{"compound": "reidite-type hafnium(IV) silicate", "method": "DFT-r2SCAN", "remark": "without LO-TO splitting", "top zone-centre optical mode [cm⁻¹]": 900, "measured": "HfSiO4 (I41/amd): highest zone-centre phonon = 1022 cm⁻¹ (powder, Raman spectroscopy)"}